First-principles data

compound	symmetry	case	theory	remark	result	expt.
CuCd2ScTe4	I-42m, #121	-	PBEsol	-	volume 31.5 Å³ per atom	-
Li2ScRuO6	Fm-3m	-	PBEsol+DMFT	-	calculated E_g 0.00 eV	-
NbCo2NiSi5	P3m1	-	PBEsol	-	ΔE_f -0.54 eV/atom	-
Cu2Sn2PBi3	C2, #5	-	PBEsol	-	ΔE_f 0.14 eV/atom	-
Ti3CrB4	R-3m, #166	-	r2SCAN	-	DOS within ~0.2 eV of E_F 0.382 states/eV per atom	-
Hf2MnNi3	R-3m, #166	ferromagnetic alignment	r2SCAN	-	calculated E_g 0.00 eV	-
MoCo2	I41/amd, #141	-	r2SCAN	doubtful: it includes the strain energy of another functional's geometry	ΔE_f 0.24 eV/atom	-
PbCd2HgSe4	C2, #5	-	r2SCAN	-	volume 31.6 Å³ per atom	-
Mn3Fe2Co2	R3m, #160	+1% biaxial strain parallel to (0001), zero out-of-plane strain	SevenNet-0 (machine-learned potential)	-	strain energy 3.751 meV atom⁻¹; average in-plane stress (σ_xx + σ_yy)/2 (tensile > 0) 5.373 GPa	-
SrZn3Ga	I4mm, #107	-	WC	-	DOS within ~0.2 eV of E_F 0.453 states/eV per atom	-
C4H9N5	C2/c, #15	-1.5% biaxial strain parallel to (001), zero out-of-plane strain	optB88-vdW	-	CBM effective mass 5.53 m_e	-
orthorhombic KNbO3	-	-	r2SCAN	-	volume 13.0 Å³ per atom	volume 12.94 Å³/atom (diffraction)
Cd2SnPbP3Sb	P1, #1	-	rMS-RPBEl	doubtful: it includes the strain energy of another functional's geometry	ΔE_f 0.05 eV/atom	-
PdCu	R-3m, #166	9 GPa	r2SCAN	-	DOS within ~0.2 eV of E_F 0.424 states/eV per atom; average electron speed at the Fermi level 6.857 10⁵ m/s	-
CS14	R-3m, #166	under biaxial strain of +1.5% in the (0001) plane	r2SCAN	-	CBM effective mass 0.71 m_e	-
PbSi8C	R3m, #160	-	rVV10	doubtful	DOS within ~0.2 eV of E_F 0.124 states/eV per atom	-
CoTiO3	Pnma, #62	-	PET-OMat-S (machine-learned potential)	-	bulk modulus 192 GPa	-
ordered LiTaSe0.5Te1.5	P3m1, #156	1 GPa	TASK	doubtful	hole conductivity effective mass (directional harmonic mean) 0.679 m_e	-
ordered Sn0.5Si1.5O3	R-3, #148	-	HSE06	-	calculated E_g 1.99 eV	-
Sn3SSe2Te3	P3m1, #156	-	HSE06	-	calculated E_g 0.00 eV	-
C4Br4S3	P-1, #2	-	HSE06+D3(BJ)	-	CBM effective mass 1.50 m_e	-
Ca2Lu3ScO8	Cm, #8	-	PBEsol	doubtful	hole conductivity effective mass (directional harmonic mean) 1.339 m_e	-
ordered Ba0.25Ca0.75O	Cmmm, #65	1.5 GPa	r2SCAN	-	volume 15.5 Å³ per atom	-
Cd3Al2S5Se	R3, #146	-	HSE06	-	calculated lowest direct bandgap 3.007 eV	-
ordered Cs0.5Rb1.5S	P-4m2, #115	-	optB88-vdW	-	CBM effective mass 0.33 m_e	-
SrCu2O2	I41/amd, #141	under biaxial strain of -1.5% in the (100) plane	MACE-MPA-0+D3(BJ) (machine-learned potential)	-	volume 14.2 Å³ per atom	-
BaHgZn2	R3m	on the lattice of BaMgZn2	PBEsol	-	DOS within ~0.2 eV of E_F 0.760 states/eV per atom; average electron speed at the Fermi level 4.558 10⁵ m/s	-
MnCo2Ni8	C2/m, #12	-	MS-PBEl	-	DOS within ~0.4 eV of E_F 0.830 states/eV per atom; near-E_F spin polarization -56.34 %; maximum site-projected spin moment 3.448 μB	-
LaSc3Co4Ge2Si2	I4mm	-	r²SCAN+SOC	-	volume 17.0 Å³ per atom	-
GaAl4N2As3	I-4m2	-	HISS	-	calculated lowest direct bandgap 0.317 eV	-
MoIr3	P63/mmc	-0.5% biaxial strain in the (0001) plane	PBEsol	-	volume 14.1 Å³ per atom	unstrained MoIr3 (P63/mmc): volume 14.29 Å³/atom (diffraction)
Np2Rh2Sn	P4/mbm, #127	-	HSE06	-	DOS within ~0.2 eV of E_F 0.564 states/eV per atom; near-E_F spin polarization 41.30 %; maximum site-projected spin moment 3.398 μB	-